| Compound | Space group | Case | Functional | Remark | Result | observed |
|---|---|---|---|---|---|---|
| hexagonal CuNiPdY3Si3 | No. 174 | -2.4% biaxial strain parallel to (0001) | HSE06 hybrid DFT | - | computed E_gap 0.00 eV | - |
| WAlO4 | Cmmm | - | r2SCAN meta-GGA | - | longest center-to-vertex distance in the Al coordination polyhedron 1.895 Å | - |
| MgCdZnSe2S | P1 | - | HSE06 hybrid DFT | - | atomic volume 24.8 A^3/atom | - |
| trigonal Al3Ga2InAs6 | No. 156 | under uniaxial strain of -1.6% in the [11-20] direction | optB86b-vdW | - | computed E_gap 0.49 eV | - |
| rhombohedral SnZn4S5 | No. 166 | - | vdW-DF-C09 | - | atomic volume 17.6 A^3/atom | - |
| rhombohedral Ag3K3As2 | No. 166 | - | DFT (PBEsol) | - | computed E_gap 1.05 eV | - |
| VMoPd10 | C2/m | - | r2SCAN meta-GGA | - | D(E) averaged from about 0.4 eV below to about 0.4 eV above EF 0.934 states/eV per atom; DOS spin polarization near EF 10.51 %; highest spin moment of any atom 1.723 μ_B | - |
| monoclinic SnPb5S6 | No. 10 | pressure: 4.5 GPa | BEEF-vdW | - | atomic volume 25.4 A^3/atom | - |
| rhombohedral MoNbTe4 | No. 160 | pressure: 1.5 GPa | HSE06 hybrid DFT | - | D(E) averaged from about 0.2 eV below to about 0.2 eV above EF 0.339 states/eV per atom | - |
| orthorhombic Mo11W | No. 71 | under +5.4% shear between [001] and [010] | EAM (force field) | - | energy difference ΔE with respect to the unstrained lattice 16.76 meV per atom; shearing stress (τ) 6.388 GPa | - |
| monoclinic HfMg4GeO8 | No. 12 | - | r2SCAN meta-GGA | doubtful | hole effective mass mh* harmonically averaged over directions 7.280 m_0 | - |
| Tl3TeO3F3 | R3 | - | AK13 | - | photon energy at which the absorption coefficient reaches 10 μm⁻¹ 3.743 eV; power reflection coefficient at 589 nm 9.637 %; index of refraction n for 589 nm light 1.900; imaginary refractive index (589 nm) 0.000; index of refraction n for 193 nm light 2.151; imaginary refractive index (193 nm) 0.784 | - |
| cubic LaMg2Sr | No. 225 | - | HSE06 hybrid DFT | doubtful: it includes the strain energy of another functional's geometry | formation energy per atom -0.08 eV/atom | - |
| β-PbO | Pbcm | -1% uniaxial strain along [010] | AK13 | - | computed E_gap 2.97 eV | unstrained PbO (β-PbO massicot, orthorhombic, Pbcm): band gap = 2.7 eV |
| tetragonal Hg4S3Se | No. 115 | - | r2SCAN meta-GGA | - | atomic volume 27.1 A^3/atom | - |
| chalcopyrite GaCuS2 | - | - | r2SCAN meta-GGA | - | atomic volume 18.6 A^3/atom | volume = 18.75 Å³/atom (diffraction) |
| Mo2Co5NiAl4 | I4/mmm | - | PET-OMat-S (machine-learned potential) | - | atomic volume 12.1 A^3/atom | - |
| rhombohedral SrBaSbI | No. 160 | - | SevenNet-0 (machine-learned potential) | - | atomic volume 43.5 A^3/atom | - |
| orthorhombic Ga3AlN4 | No. 38 | - | TASK | - | electron band mass 0.25 m_0 | - |
| orthorhombic AlRbS2 | No. 40 | - | PET-OMat-S+D3(BJ) (machine-learned potential) | without LO-TO splitting | highest phonon wavenumber at q = 0 (without LO–TO splitting) 528 cm⁻¹ | - |
| triclinic C22H19NOSe | No. 1 | pressure: 2 GPa | r²SCAN+D3(BJ) | doubtful: two programs disagree under rVV10 | volume change -11.08 % | - |
| tetragonal FeMnS2 | No. 115 | - | rev-vdW-DF2 | doubtful; without LO-TO splitting | highest phonon wavenumber at q = 0 (without LO–TO splitting) 389 cm⁻¹ | - |
| cubic Mn3Ge | No. 221 | - | r2SCAN meta-GGA | - | D(E) averaged from about 0.2 eV below to about 0.2 eV above EF 0.617 states/eV per atom; mean magnitude of the group velocity on the Fermi surface 2.666 10⁵ m/s; DOS spin polarization near EF -36.55 %; highest spin moment of any atom 3.083 μ_B | Mn3Ge (hexagonal, P63/mmc): ordered moment = 2 μB (for Mn, neutron diffraction) |
| Hf2Ti2NbN5 | R-3m | - | PET-MAD-S 1.6 (machine-learned potential) | - | elastic stiffness constant C44 179.9 GPa; ν_VRH 0.262; polycrystalline P-wave velocity 6.514 km/s; aggregate shear-wave velocity VS 3.700 km/s; θD from elastic constants 556.2 K | - |
| orthorhombic Cd3MgSe3Te | No. 38 | at the lattice parameters of MgZn3Se3Te | r²SCAN-L | doubtful: a control may not isolate what it is meant to, or may not be quite as described | hole effective mass mh* harmonically averaged over directions 0.360 m_0 | - |
| WMo2TaSe8 | P3m1 | - | r²SCAN+D3(BJ) | without LO-TO splitting | highest phonon wavenumber at q = 0 (without LO–TO splitting) 349 cm⁻¹ | - |
| orthorhombic RuMo3Nb4 | No. 47 | - | LDA (VWN) | - | D(E) averaged from about 0.2 eV below to about 0.2 eV above EF 0.598 states/eV per atom | - |
| monoclinic MnTiTe4 | No. 12 | -1.6% biaxial strain parallel to (100) | rev-vdW-DF2 | - | D(E) averaged from about 0.2 eV below to about 0.2 eV above EF 0.628 states/eV per atom; DOS spin polarization near EF -9.50 %; highest spin moment of any atom 2.772 μ_B; energy difference ΔE with respect to the unstrained lattice 2.092 meV per atom; ⟨σ∥⟩ (tension positive) -0.916 GPa | - |
| monoclinic Ru2FeCrTa2 | No. 12 | under uniaxial strain of +1.5% in the [100] direction | r2SCAN meta-GGA | doubtful | D(E) averaged from about 0.2 eV below to about 0.2 eV above EF 1.060 states/eV per atom; DOS spin polarization near EF -20.61 %; highest spin moment of any atom 2.528 μ_B; energy difference ΔE with respect to the unstrained lattice 1.592 meV per atom; uniaxial normal stress (compression negative) 2.153 GPa | - |
| NaTlMnH6 | F-43m | - | TASK | not the ground state; doubtful | hole effective mass mh* harmonically averaged over directions 1.054 m_0 | - |
| orthorhombic HHgOF | No. 31 | - | DFT (PBEsol) | - | atomic volume 12.4 A^3/atom | HHgOF (P212121): volume = 12.59 Å³/atom (diffraction) |
| trigonal Zn4Hg3CdTe8 | No. 156 | - | DFT (PBEsol) | without LO-TO splitting | highest phonon wavenumber at q = 0 (without LO–TO splitting) 189 cm⁻¹ | - |